Calculated properties

Calculations on K2ZnC2O6 in No. 166 with HSE06 hybrid DFT yield a computed electronic band gap of 5.1 eV.
Calculations on GaLaSb2 in No. 20 with GGA-PBE yield a computed electronic band gap of 0.0 eV.
With HSE06 hybrid DFT, we obtain for Cd2LaKS4 in No. 166 a computed electronic band gap of 2.9 eV.
Calculations on Re2B in I4/mcm with r2SCAN meta-GGA yield a computed electronic band gap of 0.0 eV. Measurements on Re2B (hexagonal) find a band gap of 0 eV (a metal, no gap).
With r²SCAN+rVV10, we obtain for CrMoBr6 in P42/m a computed electronic band gap of 1.2 eV.
With r²SCAN+U, we obtain for Mo2AuRbF6 in No. 225 a computed electronic band gap of 0.0 eV.
With HSE06 hybrid DFT, we obtain for potassium niobate in No. 148 a computed electronic band gap of 5.5 eV.
Calculations on BiSbBr2 in No. 12 with HSEsol yield a computed electronic band gap of 1.3 eV.
With HSE06 hybrid DFT, we obtain for PaScSr2O6 in No. 87 a computed electronic band gap of 5.5 eV.
Calculations on RuPSe in No. 14 with DD-r²SCANH with spin-orbit coupling yield a computed electronic band gap of 1.7 eV.
Calculations on Ga3Fe2S7 in No. 1 with HSE06 hybrid DFT yield a computed electronic band gap of 1.9 eV.
With HSE06+D3, we obtain for chromium vanadate in No. 9 a computed electronic band gap of 2.3 eV. As measured, CrVO4 (phase II) has a band gap of 2.6 eV.
Calculations on Rb4O15 in No. 1 with r2SCAN meta-GGA yield a computed electronic band gap of 0.0 eV.
With r²SCAN+U+rVV10, we obtain for Co(OH)3 in P21 a computed electronic band gap of 2.8 eV.
Calculations on Ti5Si2C3 in No. 166 with r2SCAN meta-GGA yield a computed electronic band gap of 0.0 eV.
Calculations on rubidium hexafluorobismuthate in No. 148 with HSE06 hybrid DFT yield a computed electronic band gap of 5.9 eV.
Calculations on ZrMoAl in Cmcm with r2SCAN meta-GGA yield a computed electronic band gap of 0.0 eV.
Calculations on BaTeF6 in R-3m with HSE06 hybrid DFT yield a computed electronic band gap of 5.1 eV.
Calculations on TlAuTe2 in P2/m with HSE06 hybrid DFT yield a computed electronic band gap of 0.0 eV.
With HSE06 hybrid DFT, we obtain for InSbS3 in No. 62 a computed electronic band gap of 2.1 eV.
With r2SCAN meta-GGA, we obtain for LuMgAg in P-62m a computed electronic band gap of 0.0 eV.
Calculations on tetragonal potassium azide with HSE06 hybrid DFT yield a computed electronic band gap of 5.5 eV.
With HSE06 hybrid DFT, we obtain for α-Sr2GeN2 a computed electronic band gap of 0.4 eV.
With HSE06 hybrid DFT, we obtain for tin monoxide in No. 31 a computed electronic band gap of 2.1 eV. As measured, SnO (P4/nmm) has a band gap of 0.7 eV.
With HSE06 hybrid DFT, we obtain for Zn3Na2Te4 in No. 72 a computed electronic band gap of 1.9 eV.
With r2SCAN meta-GGA, we obtain for La3SiTe6 in No. 10 a computed electronic band gap of 1.3 eV.
With r²SCAN+rVV10, we obtain for ilmenite-type ZnTiO3 in R-3 a computed electronic band gap of 3.5 eV. In experiments on it, the band gap is 3.1 eV.
Calculations on strontium orthotitanate in No. 14 with DD-r²SCANH with spin-orbit coupling yield a computed electronic band gap of 7.3 eV. Experiment gives Sr2TiO4 (I4/mmm) a band gap of 3.52 eV (powder, 295 K, diffuse reflectance).
Calculations on Tl3NaSe4 in No. 97 with r2SCAN meta-GGA yield a computed electronic band gap of 1.2 eV.
With HSE06 hybrid DFT, we obtain for ZrTiO4 in Pnc2 a computed electronic band gap of 4.8 eV. Experimentally, ZrTiO4 (alloy, Pbcn) has a band gap of 3.65 eV (diffuse reflectance at room temperature).
With HSE06 hybrid DFT, we obtain for Sn2AcBr7 in No. 6 a computed electronic band gap of 2.9 eV.
With r2SCAN meta-GGA, we obtain for MoTiLaSrO6 in No. 82 a computed electronic band gap of 0.5 eV.